PET-OMat-S (machine-learned potential) gives FeCo3PtNi3 (space group No. 99) (uniaxial [001] strain of +2%, laterally clamped) an E_strained − E_unstrained of 3.263 meV per atom and an applied uniaxial stress (σ > 0 for tension) of 4.508 GPa.

r2SCAN gives B1 rubidium bromide ((110)-plane biaxial strain: -1.5%) a direction-averaged hole mass mh (harmonic mean) of 1.583 m0.

SCAN gives Zr2TiPtSi4 (space group No. 6) (ε_biax = +2% in the (100) plane, all other strains zero) a near-Fermi-level density of states (DOS, window half-width ≈ 0.2 eV) of 0.418 states/eV per atom.

PBE predicts that lanthanum yttrium sulfide (space group No. 156) (uniaxial strain ∥ [0001]: +2.4%) has a minimum optical phonon frequency ω_min at the Γ point (imaginary modes negative) of 76.00 1/cm and a mean electronic dielectric constant ε∞ of 6.870.

rev-vdW-DF2 predicts that ordered W0.5Mo0.5Te2 (space group No. 6) ((001)-plane biaxial strain: -1%) has a near-Fermi-level density of states (DOS, window half-width ≈ 0.4 eV) of 0.301 states/eV per atom.

PBE+U gives LiLaCrO4 (space group P4/nmm) an atomic volume of 12.0 Å3/atom.

LDA gives silver aluminium oxide (space group No. 160) (at 1.5 GPa) a CBM effective mass of 0.36 m0.

LDA gives ordered Si0.5Ge0.5 (space group No. 40) (uniaxial strain ∥ [100]: -0.8%) (remark: without LO-TO splitting) an ω_max(Γ) of 486 1/cm. Measurements on Si0.5Ge0.5 (diamond-type random alloy, Fd-3m) find a highest zone-centre phonon of 490 cm⁻¹ (film, 300 K, Raman scattering).

PET-OMAD-S (machine-learned potential) gives TiZrN2 (space group P-6m2) a ΔEf of -1.85 eV atom⁻¹.

MACE-MPA-0 (machine-learned potential) predicts that RuCoSnAl (space group No. 99) has a B0 of 173 GPa.

PBE predicts that a nanosheet of ordered Sn0.5Ge0.5Se2 (ε_biax = -1.2% in plane) (remark: without LO-TO splitting) has an ω_max(Γ) of 278 1/cm.

PBE+D3(BJ) predicts that WMo3S6Se2 (space group No. 156) ((0001)-plane biaxial strain: +2%) has a length of lattice vector a of 3.244 Å, a c-axis length of 24.30 Å, a D_calc of 6.166 g/cm^3, a mean NN distance of 2.438 Å, a shortest center-to-vertex distance in the S coordination polyhedron of 2.412 Å and a longest S bond length in the first coordination shell of 2.423 Å.

LDA predicts that Hf2Ti7 (space group No. 38) has an atomic volume of 17.0 Å3/atom.

PBEsol predicts that RbLaS2 (space group R-3m) (-1.2% biaxial strain in the (10-10) plane) has an atomic volume of 29.3 Å3/atom. In experiments on unstrained RbLaS2 (R-3m), the volume is 30.54 Å³/atom (293 K, diffraction).

PBEsol predicts that wurtzite aluminum monophosphide (space group No. 186) (uniaxial strain ∥ [1-100]: +1%) has a calculated smallest direct gap of 2.228 eV. As measured, unstrained AlP (phase not stated) has a smallest direct gap of 3.62 eV (77 K).

SevenNet-0 (machine-learned potential) gives KScHf2O6 (space group No. 38) an atomic volume of 14.0 Å3/atom.

SCAN predicts that potassium metatantalate (space group No. 221) ((001)-plane biaxial strain: -3.6%) has an atomic volume of 11.9 Å3/atom. In experiments on unstrained KTaO3 (Pm-3m), the volume is 12.69 Å³/atom (298 K, diffraction).

PBEsol gives PbSi2CGe2 (space group No. 44) (in the SnSi2CGe2 lattice) a near-Fermi-level density of states (DOS, window half-width ≈ 0.2 eV) of 0.282 states/eV per atom.

PBE predicts that rutile tin(IV) oxide has an atomic volume of 12.8 Å3/atom. Experimentally, it has a volume of 11.92 Å³/atom (diffraction).

PBE predicts that B2 RuAl (space group Pm-3m) (-0.5% biaxial strain in the (111) plane) has a near-Fermi-level density of states (DOS, window half-width ≈ 0.2 eV) of 0.783 states/eV per atom, a mean Fermi velocity ⟨vF⟩ of 5.606 10⁵ m/s, an E_strained − E_unstrained of 0.807 meV per atom and an average in-plane stress (tensile positive) of -2.105 GPa.

SevenNet-0+D3(BJ) (machine-learned potential) gives zincblende beryllium monoxide a B0 of 232 GPa. Experimentally, BeO (P63mc) has a bulk modulus of 224 GPa (room temperature or extrapolated to static limit).

PBE gives a sheet of SnSb2S2Te2 (+4% biaxial strain in its plane) an E_strained − E_unstrained of 20.32 meV per atom and an avg. in-plane σ2D (tension > 0) of 3.631 N/m.

GLLB-SC gives In3BP4 (space group No. 215) (at 1 GPa) a calculated smallest direct gap of 1.560 eV.

Stillinger-Weber (force field) gives ordered Cd0.5Zn0.5S (space group No. 186) ((10-10)-plane biaxial strain: +2%) an atomic volume of 22.7 Å3/atom.

Stillinger-Weber (force field) predicts that ordered Cd0.8Zn0.2S (space group No. 44) has a B0 of 63 GPa.

r2SCAN predicts that YSc2N3 (space group P-3m1) (+1.6% uniaxial strain along [1-100]) has a calculated smallest direct gap of 1.120 eV.

PBE gives ordered Sn0.5Ge0.5 (space group No. 69) ((001)-plane biaxial strain: +3%) a near-Fermi-level density of states (DOS, window half-width ≈ 0.2 eV) of 0.465 states/eV per atom, a mean Fermi velocity ⟨vF⟩ of 8.380 10⁵ m/s, an E_strained − E_unstrained of 13.54 meV per atom and an average in-plane stress (tensile positive) of 2.164 GPa.

PET-OMat-S (machine-learned potential) gives Li3FeN2 (space group Ibam) a ΔEf of -0.45 eV atom⁻¹.

SevenNet-l3i5 (machine-learned potential) predicts that Mg6CdZnO8 (space group No. 123) (uniaxial strain ∥ [001]: -1%) has an E_strained − E_unstrained of 0.634 meV per atom and an applied uniaxial stress (σ > 0 for tension) of -1.980 GPa.

PET-OMat-S (machine-learned potential) gives KBiHf2O6 (space group No. 38) ((100)-plane biaxial strain: +1.5%) an atomic volume of 14.7 Å3/atom.

PBE+D3(BJ) gives BiInSe2Te (space group No. 160) an atomic volume of 28.5 Å3/atom.

PBEsol predicts that ZrVN2 (space group No. 123) has an atomic volume of 10.4 Å3/atom.